Simulation summary

Q: What does SevenNet-0 (machine-learned potential) give for PbLaN [P4/nmm, no. 129]?
A: The G_VRH is 8.01 GPa, the isotropic Young's modulus in the Voigt–Reuss–Hill (VRH) scheme is 21.44 GPa, the c11 is 36.37 GPa, the c12 is 24.86 GPa, the c13 is 13.51 GPa and the c33 is 28.53 GPa.

As measured, MnTe (F-43m) has a Young's modulus of 34 GPa (film, nanoindentation on the).
Q: What does CHGNet 0.3.0 (machine-learned potential) give for manganese monotelluride (MnTe) [P63/mmc, no. 194] (remark: not the ground state)?
A: The G_VRH is 20.95 GPa, the isotropic Young's modulus in the Voigt–Reuss–Hill (VRH) scheme is 56.12 GPa, the c11 is 77.55 GPa, the c12 is 55.86 GPa, the c13 is 45.89 GPa and the c33 is 75.79 GPa.

Q: What does MACE-MPA-0 (machine-learned potential) give for NbV4Rh5 [P4/mmm, no. 123]?
A: The G_VRH is 89.75 GPa, the isotropic Young's modulus in the Voigt–Reuss–Hill (VRH) scheme is 236.8 GPa, the c11 is 376.4 GPa, the c12 is 93.35 GPa, the c13 is 165.6 GPa and the c33 is 368.2 GPa.

Q: What does PET-OMAD-S (machine-learned potential) give for Sn3Ge7C2 [Cm, no. 8] (remark: doubtful: it relaxed to a cell whose proportions differ from the given one's by over 8%)?
A: The G_VRH is 16.83 GPa, the isotropic Young's modulus in the Voigt–Reuss–Hill (VRH) scheme is 46.33 GPa, the ν (Hill average) is 0.376, the aggregate compressional wave velocity VP is 3.748 km/s, the transverse sound velocity vt of the polycrystalline aggregate is 1.671 km/s and the Debye temperature ΘD from the average sound velocity is 205.4 K.

Task: estimate the PET-OMat-S (machine-learned potential) result for In2Al5As4P3 [R3m, no. 160].
Answer: G_VRH 37.11 GPa, isotropic Young's modulus in the Voigt–Reuss–Hill (VRH) scheme 93.69 GPa, c11 120.4 GPa, c12 40.51 GPa, c13 33.98 GPa and c33 133.8 GPa

Task: estimate the GGA-PBEsol result for HfPtSi [P-62m, no. 189] (at the lattice parameters of TiPtSi).
Answer: G_VRH 127.8 GPa, isotropic Young's modulus in the Voigt–Reuss–Hill (VRH) scheme 334.7 GPa, c11 448.5 GPa, c12 213.6 GPa, c13 223.1 GPa and c33 416.0 GPa

Q: What does r²SCAN give for Ba4SrCdN2Bi2 [Cmmm, no. 65]?
A: The G_VRH is 30.53 GPa, the isotropic Young's modulus in the Voigt–Reuss–Hill (VRH) scheme is 74.02 GPa, the ν (Hill average) is 0.212, the aggregate compressional wave velocity VP is 3.609 km/s and the transverse sound velocity vt of the polycrystalline aggregate is 2.182 km/s.

Task: estimate the GGA-PBEsol result for HgZn3S3Se [P3m1, no. 156].
Answer: G_VRH 26.02 GPa, isotropic Young's modulus in the Voigt–Reuss–Hill (VRH) scheme 69.23 GPa, c11 100.7 GPa, c12 49.80 GPa, c13 45.41 GPa and c33 133.6 GPa

Q: What does GFN1-xTB (tight binding) give for Ru9Ni [P-6m2, no. 187]?
A: The G_VRH is 81.13 GPa, the isotropic Young's modulus in the Voigt–Reuss–Hill (VRH) scheme is 211.0 GPa, the c11 is 365.7 GPa, the c12 is 103.9 GPa, the c13 is 87.72 GPa and the c33 is 304.1 GPa.

Q: What does GGA-PBEsol give for Mn6GaSn [P4/mmm, no. 123] (remark: not the ground state; doubtful)?
A: The G_VRH is 72.76 GPa, the isotropic Young's modulus in the Voigt–Reuss–Hill (VRH) scheme is 186.2 GPa, the c11 is 191.3 GPa, the c12 is 112.2 GPa, the c13 is 119.2 GPa and the c33 is 184.8 GPa.

Q: What does Stillinger-Weber (force field) give for Cd7Se3Te4 [R3m, no. 160]?
A: The G_VRH is 23.58 GPa, the isotropic Young's modulus in the Voigt–Reuss–Hill (VRH) scheme is 60.58 GPa, the c11 is 80.33 GPa, the c12 is 31.34 GPa, the c13 is 28.49 GPa and the c33 is 84.16 GPa.

Task: estimate the MACE-MPA-0 (machine-learned potential) result for RuVCoGa [F-43m].
Answer: G_VRH 80.69 GPa, isotropic Young's modulus in the Voigt–Reuss–Hill (VRH) scheme 214.8 GPa, c11 273.1 GPa, c12 180.9 GPa, c44 117.4 GPa and ν (Hill average) 0.331